Calculated properties

Calculations on NiCu$_5$ in C2/m with GGA-PBEsol yield a volume of 11 Å³/atom.
With PET-OMat-S (machine-learned potential), we obtain for Li$_2$CuCl$_3$ in P-3m1 a volume of 17 Å³/atom.
In the lab, MnSb (P63/mmc) shows a volume of 21.57 Å³/atom (diffraction). Calculations on MnSb in P63/mmc (started as Pnma) with SevenNet-l3i5 (machine-learned potential) yield a volume of 20 Å³/atom.
Calculations on FePd in Pm-3m (under 4.5 GPa pressure) with EAM (force field) (remark: not the ground state) yield a volume of 13 Å³/atom.
In experiments on unstrained Si3N4 (P63/m), the volume is 10.42 Å³/atom (diffraction). With GGA-PBE, we obtain for β-Si$_3$N$_4$ in P6$_3$/m ([1-100] axis strained uniaxially by -1%) a volume of 11 Å³/atom.
With MACE-MPA-0 (machine-learned potential), we obtain for IrNiSi2 in Pmn21 a volume of 13 Å³/atom.
With CHGNet 0.3.0 (machine-learned potential), we obtain for AlBN$_2$ in P3m1 a volume of 8 Å³/atom.
Calculations on O3-type NaCrO$_2$ with GGA-PBEsol (remark: not the ground state) yield a volume of 10 Å³/atom.